{"compound": "C4N5S3Cl3", "space_group": "P2_1/m, monoclinic", "method": "r²SCAN+rVV10", "mean atomic volume [A^3/atom]": 16.6, "measured": "volume 17.36 Å³/atom (293 K, diffraction)"}
{"compound": "UOs2Si2", "space_group": "I4/mmm", "method": "r2SCAN", "reflectivity at 450 nm [%]": 44, "reflectivity at 550 nm [%]": 46, "reflectivity at 633 nm [%]": 49, "reflectivity at 650 nm [%]": 49}
{"compound": "Mg3PdGa3Si2", "space_group": "P-62m, hexagonal", "method": "r2SCAN", "lightness in the CIE L*a*b* color space": 81, "CIELAB a* (+ red, − green)": 4, "b*": -1, "CIELAB chroma": 4}
{"compound": "Rb2RaBr4", "space_group": "I-42d", "method": "r²SCAN+rVV10", "E(VB) − E(VB−1) [eV]": 0.00}